Computed values

formula & space group & case & method & remark & result & measured \\
\hline
(10$\bar{1}$0)-oriented intermetallic Y$_{3}$RhGa$_{3}$Sn$_{2}$ surface & No. 189 & 6.2 Å thick layer & LDA & - & vacuum work function 3.48 eV & - \\
AlSnS$_{2}$ (aluminum tin sulfide) & No. 166 & (11$\bar{2}$0) surface plane, 8.6 Å thick layer & SCAN+rVV10 & doubtful: it includes the strain energy of another functional's geometry & γ$_{surf}$ 0.62 J/m² & - \\
SnZrS$_{3}$Se & No. 8 & free-standing 2D crystal, 2 ML & r2SCAN+D3(BJ) & doubtful & ionization potential 6.62 eV & - \\
intermetallic CsKCa$_{2}$Bi$_{2}$ & No. 99 & - & HSE06 & - & a-axis length 5.471 Å; length of lattice vector c 8.759 Å; ρ$_{calc}$ 4.245 g/cc; mean distance to the closest neighbouring atom 3.442 Å; average nearest-neighbor distance around K (CN = 14) 4.295 Å & - \\
(100)-oriented intermetallic CaAl$_{4}$ surface & No. 139 & 4.3 Å thick layer & r2SCAN & doubtful & density of electronic states g(E) within roughly 0.2 eV on either side of the Fermi level 0.510 states/eV per atom & - \\
intermetallic CoPtNi$_{2}$Al$_{4}$ & No. 139 & neutral Co$_\text{Pt}$ defect, periodic cell with 32 atoms & r2SCAN & - & density of electronic states g(E) within roughly 0.4 eV on either side of the Fermi level 0.338 states/eV per atom; spin polarization near the Fermi level -6.83 %; net magnetic moment of the simulation cell (spin only) 7.527 μB; maximum spin magnetic moment on a single atom 1.370 μB & - \\
CsPSSe$_{2}$ & No. 71 & - & r2SCAN & - & a-axis length 7.439 Å; unit-cell edge length b 9.351 Å; length of lattice vector c 9.796 Å & - \\
(001)-oriented intermetallic Sr$_{4}$RhAg surface & No. 15 & 11.5 Å thick layer & r2SCAN+D3(BJ)-ATM & - & density of electronic states g(E) within roughly 0.2 eV on either side of the Fermi level 0.690 states/eV per atom & - \\
SrMgLaIn & - & (110) film, about 14 Å thick, with Pb for the outermost In & HSE06 & - & calculated band-gap energy 0.00 eV & - \\
AlNaP$_{2}$Se$_{6}$ & No. 5 & free-standing 2D crystal, 2 ML & r2SCAN+rVV10 & - & ionization potential 6.35 eV & - \\
Ta8W & I4/mmm & neutral W-on-Ta antisite (14-fold site), 27-atom cell & PBEsol & - & density of electronic states g(E) within roughly 0.4 eV on either side of the Fermi level 1.144 states/eV per atom & - \\
(110)-oriented intermetallic CaLaYAg surface & No. 99 & 7.7 Å thick layer & HSE06 & - & calculated band-gap energy 0.00 eV & - \\
tetragonal BaTiO3 & P4mm & neutral O vacancy (next to 2 Ti), 40-atom cell & PBEsol & - & average outward breathing displacement of the defect's nearest neighbours 0.222 Å; greatest distance moved by any host atom 0.260 Å & - \\
intermetallic MgPt$_{4}$Ni$_{3}$Pd & No. 42 & - & PBEsol & - & magnetization M 0.20 Bohr magnetons per atom & - \\
(11$\bar{2}$0)-oriented La$_{3}$As$_{2}$S surface & No. 164 & 12.8 Å thick layer & HSE06 & - & vacuum work function 2.72 eV & - \\
Fe$_{2}$TlS$_{2}$ (iron thallium sulfide) & No. 139 & (100) surface plane, 7.3 Å thick layer & vdW-DF-cx & doubtful: it includes the strain energy of another functional's geometry & γ$_{surf}$ 1.05 J/m² & - \\
(100)-oriented Hg$_{2}$CdSeO$_{6}$ surface & No. 2 & 11.9 Å thick layer & PBEsol & - & electron affinity χ 5.57 eV & - \\
SrCrF$_{6}$ (strontium chromium fluoride) & No. 166 & - & MS0 & - & maximum spin magnetic moment on a single atom 1.992 μB & - \\
Ti$_{6}$TeSe & No. 200 & - & r2SCAN & - & incompressibility 121 GPa & - \\
(100)-oriented BiMgS$_{2}$Br surface & No. 12 & 6.3 Å thick layer & rMS-RPBEl & - & electron affinity χ 3.79 eV & - \\
LaSc5Zn4 & P4/mmm & (101) surface, 6.5 Å film & LDA & - & vacuum work function 3.59 eV & - \\
Mn5Si3-type pentatitanium trisilicide & - & Pt$_\text{Si}$ defect, 1-in-12 replacement & AM05 & - & density of electronic states g(E) within roughly 0.4 eV on either side of the Fermi level 0.801 states/eV per atom & - \\
Al$_{4}$InAs$_{3}$Sb$_{2}$ & No. 8 & neutral In$_\text{As}$ defect (site 2 of 3), 30-atom supercell, referenced to the pure elements & LDA & doubtful: it includes the strain energy of another functional's geometry & formation energy E$_{f}$ 2.78 eV & - \\
delafossite copper gallium oxide & - & Te$_\text{Cu}$ defect, 25% Te doping & HSE06 & - & calculated widest band gap in the vicinity of the Fermi level 1.419 eV; calculated energy separation between the highest filled and lowest empty states 0.000 eV & undoped CuGaO2 (R-3m): band gap 2.55 eV (powder, optical absorption) \\